Ba3SiO (P6_3/mmc) | HSE06 | theoretical energy gap 0.46 eV; vs measured: Ba3SiO (orthorhombic inverse perovskite, Pnma): band gap 0.62 eV (ceramic, 300 K, diffuse reflectance)
D022 TiAl3 | PBEsol | theoretical energy gap 0.00 eV; vs measured: TiAl3 (phase not stated): band gap 0 eV (metallic, no gap)